[DFT (r2SCAN)] SrAg (Pnma): mean atomic volume = 32 Å3/atom; vs expt.: volume = 31.64 Å³/atom (diffraction)